DFT results

crystal, space group, system, method, remark, result, experiment
MnCl2, P42/nmc, -, PBE+D3(BJ), not the ground state, elastic modulus C44 8.92 GPa; largest single-site spin moment (m_max) 4.302 μ_B, -
In5GaP2Sb4, "Cm, monoclinic", "+2% biaxial strain in (001), no Poisson relaxation", PBE, -, elastic strain energy 7.785 meV atom⁻¹; average of the two in-plane principal stresses (tension taken as positive) 1.889 GPa, -
In3AlN4, R3m, "+1.6% biaxial strain in the (0001) plane, other dimensions held", PBE, -, elastic strain energy 6.866 meV atom⁻¹; average of the two in-plane principal stresses (tension taken as positive) 4.707 GPa, -
Mg4As2S, "P-6m2, hexagonal", -, PBEsol, -, CBM effective mass 0.13 m0, -
selenium, "P3121, trigonal", -1% [0001] uniaxial strain, optB88-vdW, -, volume per atom 27 A^3/atom, unstrained Se (P3121): volume = 27.26 Å³/atom (diffraction)
Ru4GeSi3, "R3, rhombohedral", -, B3LYP, "doubtful: the step to a band edge, which was taken from another method's bands, may not hold here", calculated energy band gap 1.1 eV, -
aluminum thiophosphate, "P-42c, tetragonal", (001)-plane biaxial strain: +3%, PBE+D3(BJ), -, lowest q = 0 optical phonon frequency ν_opt (minus sign if imaginary) 71.79 cm⁻¹, -
V2NbMoO8, "Cmmm, orthorhombic", +1.6% [001] uniaxial strain, PET-OMat-S (machine-learned potential), doubtful: it relaxed to a cell whose proportions differ from the given one's by over 8%, volume per atom 11 A^3/atom, -
SnSi5, "P21/m, monoclinic", (001)-plane biaxial strain: -1%, r²SCAN, doubtful: the gap is so narrow that the bands may be inverted, m_h* (harmonic average over directions) 0.248 m0, -
CdI2-type hafnium diselenide, -, "-4.5% biaxial strain in (0001), no Poisson relaxation", PBE+D3(BJ), -, lowest q = 0 optical phonon frequency ν_opt (minus sign if imaginary) 113.2 cm⁻¹, -
Pt3Hg3Ga2, "Pmm2, orthorhombic", -, PET-OMat-S (machine-learned potential), doubtful: it relaxed to a cell whose proportions differ from the given one's by over 8%; without LO-TO splitting, ω_max(Γ) 253 cm⁻¹, -
rock-salt ZrN, Fm-3m, at 5 GPa, PBE, -, volume per atom 12 A^3/atom, ZrN (Fm-3m) at ambient pressure: volume = 11.99 Å³/atom (diffraction)
Ni2Ag3Cu2Ga, "Pmmm, orthorhombic", at 6 GPa, WC, -, total density of states (TDOS) at E_F 0.292 states/eV per atom, -
RbLaO2, "R-3m, rhombohedral", -, LDA, -, volume per atom 19 A^3/atom, volume = 19.82 Å³/atom (diffraction)
Pb2SSe, "P3m1, trigonal", -, HSE06, -, "calculated direct gap E_g,dir 1.852 eV", "PbS0.5Se0.5 (alloy, Fm-3m): band gap = 0.33 eV (300 K)"
hcp Pb, P63/mmc, -, PBE+rVV10L, -, lowest q = 0 optical phonon frequency ν_opt (minus sign if imaginary) 27.30 cm⁻¹, -
Sc2HfSiO7, "Cm, monoclinic", -, SevenNet-l3i5 (machine-learned potential), -, Voigt–Reuss–Hill shear modulus 43.84 GPa; Hill Young's modulus E_H 117.5 GPa; ν_H 0.340; longitudinal sound velocity v_l (polycrystalline) 6.260 km s⁻¹; aggregate shear-wave velocity V_S 3.079 km s⁻¹; θ_D from the mean sound velocity 434.1 K, -
InAl2Bi3, "P3m1, trigonal", -, PBEsol, -, Voigt–Reuss–Hill shear modulus 18.55 GPa; Hill Young's modulus E_H 48.25 GPa; elastic modulus C11 67.61 GPa; elastic modulus C12 28.36 GPa; elastic modulus C13 24.42 GPa; elastic modulus C33 72.97 GPa, -
GaAlN2, "P3m1, trigonal", -, PBEsol, -, CBM effective mass 0.24 m0, -
Sr2TiRuO6, "P4/mmm, tetragonal", -, PBEsol, -, magnetic moment 0.1 μ_B/atom, -
TiMnCuAs, "I41/amd, tetragonal", -, PBE, -, magnetic moment 0.0 μ_B/atom, -
Co2Ni3Si10, "R-3m, rhombohedral", +0.5% [0001] uniaxial strain, PBEsol, -, strain averaged over the two transverse directions -0.116 %, -
SnAl2, "Pnnm, orthorhombic", -, PBE, -, lowest q = 0 optical phonon frequency ν_opt (minus sign if imaginary) -52.14 cm⁻¹, -
NaCr11O17, "R3m, rhombohedral", -, PBE+U, -, unit cell dimension a 5.987 Å; lattice constant c 36.06 Å, -
CeTiO2S, "P4/mmm, tetragonal", -, PBE, -, formation energy from the elements -2.4 eV per atom, -
IrAgCuIn, "Pmmm, orthorhombic", -, LAK, -, mean density of states in a window of roughly ±0.2 eV centred on E_F 0.250 states/eV per atom; mean magnitude of the group velocity on the Fermi surface 7.600 10⁵ m/s, -
L12 Ni3Fe, "Pm-3m, cubic", at 2.5 GPa, EAM (force field), -, lowest q = 0 optical phonon frequency ν_opt (minus sign if imaginary) 293.5 cm⁻¹, -
cesium titanium trichloride, "P63/mmc, hexagonal", (0001)-plane biaxial strain: -1.5%, RPBE, -, calculated energy band gap 0.0 eV, -
Ni4AuCuSn2, R-3m, -, PET-OMat-S (machine-learned potential), without LO-TO splitting, ω_max(Γ) 210 cm⁻¹, -
CdHgBr4, P-4m2, -0.75% biaxial strain in the (001) plane, PBE+D3(BJ), -, elastic strain energy 0.256 meV atom⁻¹; average of the two in-plane principal stresses (tension taken as positive) -0.138 GPa, -
Ta3Nb3Si4, "Amm2, orthorhombic", (001)-plane biaxial strain: +0.8%, r²SCAN, -, volume per atom 16 A^3/atom, -
NbSn2S4Se2, "P3m1, trigonal", -, PBEsol, -, calculated energy band gap 0.0 eV, -